compound; symmetry; case; theory; remark; result; observed
BaSrTiS4; P21/m; -; r2SCAN; doubtful; m_h* (harmonic average over directions) 1.213 mₑ; -
trigonal VMo₂S₅Se; P3m1; -; LDA; -; magnetization M 0.00 μ_B/atom; -
triclinic AuIn; P1̄; -; PET-OMAD-S (machine-learned potential); -; volume 20.9 Å³ per atom; -
rhombohedral CaZn₃SeTe₃; R3m; -; GW (G0W0 from HSE06); -; computed E_g^dir 2.729 eV; -
Fe3Cu; I4/mmm; -; HSE06; -; computed bandgap energy 0.00 eV; -
monoclinic Ra₂MgCaSe₄; P2/m; -; PET-MAD-S 1.6+D3(BJ) (machine-learned potential); without LO-TO splitting; maximum zone-center phonon frequency (no LO-TO splitting) 242 cm-1; -
monoclinic Y₅Ge₂O₁₂; C2/m; -; PBEsol; -; volume 12.5 Å³ per atom; -
monoclinic Pb₄Se₂TeS; Cm; -; HSE06; -; computed bandgap energy 0.95 eV; -
tetragonal Rh₃Al; I4/mmm; -; LDA; -; formation energy per atom -0.48 eV atom⁻¹; -
trigonal AgAlS₂ (silver aluminum sulfide); P3m1; +2.25% shear, axes [0001] and [112̄0]; HSE06; -; "computed E_g^dir 2.943 eV; total energy per atom referenced to zero strain 0.643 meV atom⁻¹; τ 0.495 GPa"; unstrained AgAlS2 (I-42d): band gap 3.13 eV (single crystal, room-temperature gap)
trigonal Fe₂Zn₃; P3̄m1; -; PBEsol; -; formation energy per atom 0.19 eV atom⁻¹; -
chalcopyrite magnesium germanium phosphide; -; -; TASK; -; computed E_g^dir 2.345 eV; MgGeP2 (sphalerite, F-43m): band gap 2.0 eV
monoclinic AgBTe₂; C2/m; -; PET-MAD-S 1.6 (machine-learned potential); without LO-TO splitting; maximum zone-center phonon frequency (no LO-TO splitting) 939 cm-1; -
monoclinic Cs₂KCo₃Se₆; C2/m; -; r2SCAN; without LO-TO splitting; maximum zone-center phonon frequency (no LO-TO splitting) 269 cm-1; -
rhombohedral Ag₃ScCl₆; R3̄; -; MACE-MPA-0 (machine-learned potential); -; formation energy per atom -1.22 eV atom⁻¹; -
orthorhombic CaO₂ (calcium peroxide); Immm; -; r2SCAN; -; static dielectric constant ε_0 8.9; -
monoclinic Na₂BiInS₄; P2/m; -; SevenNet-0 (machine-learned potential); -; formation energy per atom -0.80 eV atom⁻¹; -
rhombohedral KSr₂O₆I; R3̄; -; PBEsol+D3(BJ); -; "lowest zone-center optical phonon frequency (negative if imaginary) 94.13 cm-1; ε_∞ (isotropic average) 3.370; long-wavelength index of refraction (isotropic average) 1.836; linear birefringence (e-ray index minus o-ray index) 0.006"; -
orthorhombic Gd₂MnNi₂; Immm; -; PBEsol; -; volume 17.7 Å³ per atom; -
Ga3AlPAs3; R3m; on the lattice of In3AlPAs3; r²SCAN0; -; computed E_g^dir 1.461 eV; -
cubic Pd₃Ag; Pm3̄m; -; vdW-DF2; without LO-TO splitting; maximum zone-center phonon frequency (no LO-TO splitting) 172 cm-1; -
orthorhombic BeCd₃SeTe₃; Pmm2; -; PBEsol; -; "S-wave velocity of the polycrystalline material 1.731 km/s; elastic Debye temperature θ_D 187.8 K"; -
tetragonal AgCoP; P4/nmm; -; HSE06; -; magnetization M 0.24 μ_B/atom; -
Ag2CO3; P21/m; -0.75% biaxial strain in the (010) plane; r2SCAN; -; lowest zone-center optical phonon frequency (negative if imaginary) 17.95 cm-1; -